When manganese disulphide (MnS₂) in Pa3̄ is calculated with HSE06 hybrid DFT, the largest local magnetic moment (spin contribution) is 1.128 μ_B. In experiments on MnS2 (pyrite, Pa-3), the ordered moment is 5 μB (for Mn).
When CaFeCoBi₂ in I4̄m2 is calculated with r2SCAN meta-GGA, the net magnetization is 0.99 μ_B/atom.
We ran GGA-PBEsol on HfMo₂N₃ in P6₃/mmc and found that its density is 11.04 g/cc, its average nearest-neighbor distance ⟨dNN⟩ is 2.185 Å, its a is 2.889 Å and its lattice parameter c is 17.17 Å.
We ran PBE+U on BaLaFe₄O₇ in P6₃mc and found that its a is 6.632 Å and its lattice parameter c is 10.79 Å.
When MoW₃S₆Se₂ in Cm is calculated with PBE+D3(BJ), the a is 25.17 Å, the cell parameter along the b axis is 3.183 Å, the lattice parameter c is 5.513 Å, the density is 7.689 g/cc, the average nearest-neighbor distance ⟨dNN⟩ is 2.426 Å and the lattice angle β of the conventional cell is 102.6 deg.
We ran HSE06@PBE on In₃AlN₄ in Pm (uniaxial [010] strain of -2.25%) and found that its calculated minimum direct energy gap is 1.167 eV.
We ran GGA-PBEsol on CaTaFe₄ in F4̄3m and found that its calculated VBM–CBM gap is 0.00 eV.
We ran GGA-PBE on Si₃GeSn₂ in Imm2 (uniaxial [010] strain of +1.5%) and found that its volume per atom is 26.0 Å³/atom.
We ran GGA-PBE on Mg₂SnGeO₆ in R3 and found that its formation enthalpy is -1.93 eV atom⁻¹.
We ran GGA-PBEsol on NaInS₂ in R3̄m and found that its density is 4.043 g/cc, its average nearest-neighbor distance ⟨dNN⟩ is 2.694 Å, its a is 3.800 Å, its lattice parameter c is 19.89 Å and its average In-site bond length (6 nearest neighbors) is 2.634 Å. In the lab, NaInS2 (R-3m) shows a = 3.803, c = 19.89 Å (diffraction).
We ran optB88-vdW on ScAlN₂ in R3̄m and found that its hole effective mass mh* harmonically averaged over directions is 0.495 m_0.
We ran GGA-PBEsol on cadmium(II) chromate (CdCrO₄) in I4₁/amd and found that its hole effective mass mh* harmonically averaged over directions is 2.808 m_0.
We ran GGA-PBE on SrTaNb2C6 in Cm (-3.6% biaxial strain in the (010) plane) and found that its a is 6.666 Å, its cell parameter along the b axis is 11.97 Å, its lattice parameter c is 3.236 Å, its density is 7.131 g/cc, its average nearest-neighbor distance ⟨dNN⟩ is 1.719 Å and its shortest center-to-vertex distance in the Sr coordination polyhedron is 2.647 Å.
When BaPbCuO₃ in Imm2 (under 2.5 GPa) is calculated with PET-OMat-S (machine-learned potential), the volume per atom is 16.2 Å³/atom.
We ran PET-OMat-S (machine-learned potential) on Nb₄AsP₃ in C2 (+1.6% isotropic strain within the (001) plane) and found that its volume per atom is 17.0 Å³/atom.
We ran GGA-PBEsol on MgAgSb in F-43m and found that its lowest optical-branch frequency at the BZ center (negative for an imaginary mode) is 137.7 cm⁻¹.
We ran GGA-PBE on SbP₄TaO₁₀ in Pc (-1% isotropic strain within the (010) plane) (remark: doubtful) and found that its hole effective mass mh* harmonically averaged over directions is 1.688 m_0.
When FePb₂TaO₆ in Pmma is calculated with MACE-MPA-0 (machine-learned potential) (remark: not the ground state), the volume per atom is 13.3 Å³/atom.
When fluorite-type silicon(IV) oxide is calculated with RPBE (remark: doubtful: it includes the strain energy of another functional's geometry), the total energy with respect to the anatase phase is 1033 meV/atom.
We ran PBE+D3(BJ) on CaCdGe in P-62m and found that its calculated VBM–CBM gap is 0.00 eV.
When Bi₂FeAlO₆ in R3 is calculated with DFT-LDA (remark: not the ground state; doubtful: it includes the strain energy of another functional's geometry), the formation enthalpy is -1.81 eV atom⁻¹.
When discandium trisulfide (Sc₂S₃) in C2/m (uniaxial [010] strain of +1%) is calculated with GGA-PBEsol, the calculated VBM–CBM gap is 0.87 eV. Measurements on unstrained Sc2S3 (Fddd) find a band gap of 2.8 eV.
We ran rVV10 on FeOCl in P2/c and found that its largest local magnetic moment (spin contribution) is 3.323 μ_B.
We ran GGA-PBE on BaHfGeCl in R3m and found that its average DOS within approximately ±0.2 eV of the Fermi level is 0.623 states/eV per atom and its mean carrier speed at the Fermi energy is 3.452 10⁵ m/s.